First-principles data

When the (210) FeIr$_2$Be surface (Fm$\bar{3}$m, #225) is calculated with r2SCAN meta-GGA, the γ$_{surf}$ is 2.89 J/m^2.

When Mn2FeGa (tetragonal Heusler (D0_22-type), I4/mmm) is measured, the saturation moment per atom is 0.1775 μB (5 K, magnetometry). When Mn$_2$FeGa (P4/mmm, #123) is calculated with r2SCAN meta-GGA, the site magnetic moment (max.) is 3.46 μ_B, the volume magnetization μ$_{0M}$ is 0.00 T, the magnitude of the spin polarization at the Fermi level is 0.00 % and the energy advantage of parallel spin alignment over the best alternative arrangement is -21 meV per magnetic atom.

When the (001) Cu$_2$FeAlTe$_4$ surface (P$\bar{4}$m2, #115) is calculated with r2SCAN meta-GGA (remark: may be polar), the γ$_{surf}$ is 0.76 J/m^2.

When Mn$_2$NiSi$_3$ (P2$_1$2$_1$2$_1$, #19) is calculated with r2SCAN meta-GGA, the incompressibility is 169 GPa.

We ran G0W0 from HSE06 on ordered NaCd$_{0.5}$Zn$_{0.5}$Br$_2$ (I$\bar{4}$2m, #121) and found that its minimum direct G0W0 band gap (HSE06 starting point) is 4.60 eV and its difference between the lowest direct and fundamental band gaps (E$_{dir}$ − E$_g$) from G₀W₀ on top of HSE06 is 0.36 eV.

When Ba$_5$NiO$_2$ (I4/mmm, #139) is calculated with r2SCAN meta-GGA, the atomic volume is 39.5 Å³ per atom.

When the (101) YFe surface (Pnma, #62) (spin-paired calculation) is calculated with DFT (PBEsol), the vacuum work function is 2.87 eV.

When ScSbS$_3$ (P2$_1$/m, #11) is calculated with r2SCAN+rVV10, the ρ is 3.44 g cm⁻³ and the cohesive energy (E$_{coh}$) is 4.48 eV per atom.